δ-AuSn (space group P6$_3$/mmc) | r2SCAN0 | mean atomic volume: 23 Å³ per atom [experiment: volume 22.35 Å³/atom (diffraction)]